[r²SCAN+U] La₃MoO₇ in Pmn2₁, no. 31: theoretical band gap = 1.25 eV
[r²SCAN+rVV10] CsEuBr₃ in Pnma, no. 62: theoretical band gap = 1.34 eV; vs measured: optical gap = 2.9 eV (powder, diffuse reflectance)
[r2SCAN] YbIn₂ in P6₃/mmc, no. 194: theoretical band gap = 0.00 eV
[r²SCAN+U] HoFeO3 in Pnma (remark: 4f levels left out): theoretical band gap = 2.69 eV; vs measured: band gap = 2.07 eV (orthorhombic GdFeO3-type perovskite, powder, 300 K, UV-Vis-NIR absorption)
[r2SCAN] SrCr₂As₂ in I4/mmm, no. 139: theoretical band gap = 0.00 eV; vs measured: band gap = 0 eV (metallic, no gap)
[r2SCAN] Ag₆MgF₁₂ in R3̄, no. 148: theoretical band gap = 0.00 eV
[r2SCAN] ThCr2Si2-type SrRh₂As₂: theoretical band gap = 0.00 eV
[r²SCAN+rVV10] Ca4MgSe5 in R-3m: theoretical band gap = 2.49 eV